First-principles data

At the DFT (PBE) level, PTaO4 [Cmmm] shows a volumetric mass density of 6.763 g/cm^3, a mean distance to the closest neighbouring atom of 2.005 Å, a lattice constant a of 6.593 Å, a cell parameter along the b axis of 6.752 Å, a unit-cell edge length c of 3.044 Å and a mean bond length between the P site and its 6 nearest neighbours of 2.011 Å. At the DFT (PBEsol) level, NbTa2CN2 [P-6m2] shows a volumetric mass density of 12.63 g/cm^3, a mean distance to the closest neighbouring atom of 2.217 Å, a lattice constant a of 2.962 Å, a unit-cell edge length c of 8.564 Å and a mean bond length between the Ta site and its 6 nearest neighbours of 2.235 Å. Experimentally, ScYO3 (perovskite, Pnma) has a density of 4.931 g/cm³ (from unit-cell volume). According to DFT (PBE), ScYO3 [R32] has a volumetric mass density of 4.544 g/cm^3, a mean distance to the closest neighbouring atom of 2.162 Å, a lattice constant a of 5.598 Å, a unit-cell edge length c of 14.69 Å and a mean bond length between the Y site and its 6 nearest neighbours of 2.288 Å. According to DFT (PBEsol), B2 VMn ((001) plane strained biaxially by -2%) has a volumetric mass density of 7.931 g/cm^3, a mean distance to the closest neighbouring atom of 2.433 Å, a shortest bond length from V to its first coordination sphere of 2.433 Å, a first-shell V bond distance (max.) of 2.433 Å and a relative change in the (001) interplanar spacing of 1.067 %. At the rev-vdW-DF2 level, SnHgS2 [P4mm] shows a volumetric mass density of 6.454 g/cm^3, a mean distance to the closest neighbouring atom of 2.642 Å, a lattice constant a of 5.122 Å, a unit-cell edge length c of 3.759 Å and a mean bond length between the Hg site and its 4 nearest neighbours of 2.568 Å. At the DFT (PBEsol) level, Mg6S5Te [P3m1] shows a volumetric mass density of 2.494 g/cm^3, a mean distance to the closest neighbouring atom of 2.471 Å, a lattice constant a of 4.112 Å, a unit-cell edge length c of 19.72 Å and a mean bond length between the Mg site and its 4 nearest neighbours of 2.506 Å. Experiment gives HfO2 (phase not stated) a density of 10.01 g/cm³. According to DFT (PBE), hafnium oxide [Pca21] has a volumetric mass density of 10.23 g/cm^3, a mean distance to the closest neighbouring atom of 2.076 Å, a lattice constant a of 5.288 Å, a cell parameter along the b axis of 5.069 Å, a unit-cell edge length c of 5.100 Å and a closest interatomic contact involving hafnium of 2.048 Å. According to DFT (PBEsol), LiMg14Ga [Amm2] has a volumetric mass density of 1.999 g/cm^3, a mean distance to the closest neighbouring atom of 3.056 Å, a lattice constant a of 10.04 Å, a cell parameter along the b axis of 6.324 Å, a unit-cell edge length c of 10.91 Å and a mean bond length between the Ga site and its 12 nearest neighbours of 3.090 Å. At the r2SCAN+rVV10 level, ZnCdGeO3 [P4mm] shows a volumetric mass density of 5.866 g/cm^3, a mean distance to the closest neighbouring atom of 2.092 Å, a lattice constant a of 3.939 Å, a unit-cell edge length c of 10.89 Å and a mean bond length between the Ge site and its 4 nearest neighbours of 2.169 Å. At the DFT (PBEsol) level, Si2AlMo2N5 [R3m] shows a volumetric mass density of 6.550 g/cm^3, a mean distance to the closest neighbouring atom of 1.961 Å, a lattice constant a of 2.791 Å, a unit-cell edge length c of 38.90 Å and a mean bond length between the Al site and its 6 nearest neighbours of 1.996 Å. According to DFT (PBEsol), Zn5S3SeTe [C222] has a volumetric mass density of 4.893 g/cm^3, a mean distance to the closest neighbouring atom of 2.380 Å, a lattice constant a of 5.565 Å, a cell parameter along the b axis of 27.63 Å and a unit-cell edge length c of 5.560 Å. At the DFT (PBE) level, Ta2Mo3CN4 [P3m1] shows a volumetric mass density of 11.27 g/cm^3, a mean distance to the closest neighbouring atom of 2.198 Å, a lattice constant a of 2.924 Å, a unit-cell edge length c of 14.29 Å and a mean bond length between the Mo site and its 6 nearest neighbours of 2.198 Å. According to DFT-LDA, WMoV2O8 [Cmmm] has a volumetric mass density of 7.027 g/cm^3, a mean distance to the closest neighbouring atom of 1.911 Å, a lattice constant a of 6.596 Å, a cell parameter along the b axis of 6.723 Å, a unit-cell edge length c of 5.432 Å and a mean bond length between the Mo site and its 6 nearest neighbours of 1.988 Å. According to DFT (PBEsol), Pd4GeSi3 [Pm] has a volumetric mass density of 8.141 g/cm^3, a mean distance to the closest neighbouring atom of 2.438 Å, a lattice constant a of 5.589 Å, a cell parameter along the b axis of 3.479 Å, a unit-cell edge length c of 6.111 Å and a lattice parameter β (conventional cell) of 90.05 degrees. At the DFT (PBEsol) level, BaCaZr2O6 [P4/mmm] shows a volumetric mass density of 5.340 g/cm^3, a mean distance to the closest neighbouring atom of 2.227 Å, a lattice constant a of 4.139 Å, a unit-cell edge length c of 8.274 Å and a mean bond length between the Zr site and its 6 nearest neighbours of 2.069 Å. At the DFT (PBE) level, Mo4GaCP2 [P-3m1] shows a volumetric mass density of 7.725 g/cm^3, a mean distance to the closest neighbouring atom of 2.340 Å, a lattice constant a of 3.173 Å, a unit-cell edge length c of 13.00 Å and a mean bond length between the Ga site and its 6 nearest neighbours of 2.786 Å. In the lab, unstrained Li2O (Fm-3m) shows a density of 2.013 g/cm³ (given as specific gravity). According to DFT (PBEsol), lithium oxide [Fm-3m] ((110) plane strained biaxially by +3.6%) has a volumetric mass density of 1.947 g/cm^3, a mean distance to the closest neighbouring atom of 1.989 Å, a shortest bond length from O to its first coordination sphere of 1.989 Å, a first-shell O bond distance (max.) of 2.058 Å and a relative change in the (110) interplanar spacing of -1.486 %. According to r2SCAN meta-GGA, AgSn [Pm-3m] has a volumetric mass density of 8.519 g/cm^3, a mean distance to the closest neighbouring atom of 3.061 Å, a lattice constant a of 3.535 Å and a closest interatomic contact involving tin of 3.061 Å. According to DFT (PBEsol), Cu2InScO4 [C2/m] has a volumetric mass density of 5.563 g/cm^3, a mean distance to the closest neighbouring atom of 1.899 Å, a lattice constant a of 11.57 Å, a cell parameter along the b axis of 3.247 Å, a unit-cell edge length c of 5.654 Å and a lattice parameter β (conventional cell) of 99.57 degrees. In the lab, GeTe (rhombohedral, low-temperature, R3m) shows a density of 6.2 g/cm³ (experimental density). According to DFT (PBEsol), γ-germanium telluride [Pnma] has a volumetric mass density of 6.280 g/cm^3, a cell parameter along the b axis of 4.091 Å and a unit-cell edge length c of 7.100 Å. At the DFT (PBE) level, Pd2Si3 [P-3m1] shows a volumetric mass density of 6.153 g/cm^3, a mean distance to the closest neighbouring atom of 2.488 Å, a lattice constant a of 4.016 Å, a unit-cell edge length c of 5.739 Å and a mean bond length between the Pd site and its 7 nearest neighbours of 2.543 Å. According to DFT (PBE), Rb3SbSe4 [I-42m] has a volumetric mass density of 2.965 g/cm^3, a mean distance to the closest neighbouring atom of 2.860 Å, a lattice constant a of 7.589 Å, a unit-cell edge length c of 13.50 Å and a mean bond length between the Sb site and its 4 nearest neighbours of 2.507 Å. At the DFT (PBE) level, Hf3GeO8 [Cm] shows a volumetric mass density of 7.398 g/cm^3, a mean distance to the closest neighbouring atom of 1.948 Å, a lattice constant a of 12.88 Å, a cell parameter along the b axis of 3.909 Å, a unit-cell edge length c of 6.875 Å and a lattice parameter β (conventional cell) of 107.3 degrees. Measurements on RuAl (Pm-3m) find a density of 7.87 g/cm³ (CsCl type (B2), theoretical density) and a = 2.992 Å (diffraction). According to DFT (PBEsol), B2 ruthenium aluminide has a volumetric mass density of 8.062 g/cm^3, a mean distance to the closest neighbouring atom of 2.578 Å, a lattice constant a of 2.977 Å and a mean bond length between the Ru site and its 8 nearest neighbours of 2.578 Å.